Computed values

1. Heusler LiRhGa2: r2SCAN meta-GGA volume 13.6 Å³/atom; vs measured: volume = 13.55 Å³/atom (diffraction)
2. La4 Mg3 O9 [Cc, #9]: r2SCAN meta-GGA volume 14.3 Å³/atom
3. Al2 Ga1 Te3 [C2/m, #12]: r2SCAN+rVV10 volume 31.1 Å³/atom
4. Ag1 Cd1 Ga1 Te3 [C2221, #20]: r2SCAN meta-GGA volume 32.1 Å³/atom
5. Ga2 Ge1 H2 O6 [Pna21, #33]: r2SCAN meta-GGA volume 9.1 Å³/atom
6. Li1 O2 Yb1 [I41/amd, #141]: r2SCAN meta-GGA volume 12.0 Å³/atom
7. Cs3IrF7 [P4/mbm]: r2SCAN meta-GGA volume 20.5 Å³/atom
8. Cs1 Cu1 Mg1 S2 [Cmme, #67]: HSE06 hybrid DFT volume 26.6 Å³/atom
9. Ge3 Pd2 Y3 [Cmcm, #63]: r2SCAN meta-GGA volume 20.4 Å³/atom
10. Ba1 Ca1 O6 Zr2 [I4mm, #107]: r2SCAN meta-GGA volume 14.6 Å³/atom
11. Ag4TeSe5 [P-1]: r2SCAN+rVV10 volume 22.7 Å³/atom
12. Au3 Ho1 [Pmmn, #59]: r2SCAN meta-GGA volume 19.5 Å³/atom; vs measured: volume = 19.13 Å³/atom (diffraction)
13. Ag1 Al2 Y1 [Cmcm, #63]: r2SCAN meta-GGA volume 19.7 Å³/atom
14. C14 TaCr2: DFT-LDA volume 13.1 Å³/atom; vs measured: volume = 14.11 Å³/atom (diffraction)
15. PrIr2Zn4 [P42/mnm]: r2SCAN meta-GGA volume 17.1 Å³/atom
16. C3 Nb2 V2 [C2/m, #12]: r2SCAN meta-GGA volume 11.4 Å³/atom
17. HoLu7Ta8O32 [C2]: r2SCANh volume 11.9 Å³/atom
18. Al1 In1 O3 [C2/m, #12]: r2SCAN meta-GGA volume 11.8 Å³/atom
19. K3 O4 V1 [I-42m, #121], nonmagnetic calculation: r2SCAN meta-GGA volume 18.5 Å³/atom; vs measured: K3 O4 V1 (I-42m): volume = 17.82 Å³/atom (diffraction)
20. Nd1 O32 Zr15 [P1, #1]: PBE0 volume 12.0 Å³/atom
21. Si1 Zr2 [I4/mcm, #140]: r2SCAN meta-GGA volume 19.4 Å³/atom; vs measured: volume = 19.39 Å³/atom (diffraction)
22. Zr2TiRh3 [P4/mmm]: r2SCAN meta-GGA volume 16.6 Å³/atom
23. Bi1 Lu1 S3 [Pnma, #62]: r2SCAN meta-GGA volume 23.1 Å³/atom
24. ullmannite-type IrSbSe [P213, #198]: r2SCAN+rVV10 volume 19.9 Å³/atom